First-principles data

- Ti2Ge in #194: AM05 calculated Eg 0.0 eV
- trigonal BaSi2, biaxially strained by -1.5% in the (0001) plane: PET-OMAD-S (machine-learned potential) V/N 24 A^3/atom; vs experimental value: unstrained BaSi2 (P-3m1): volume = 25.20 Å³/atom (diffraction)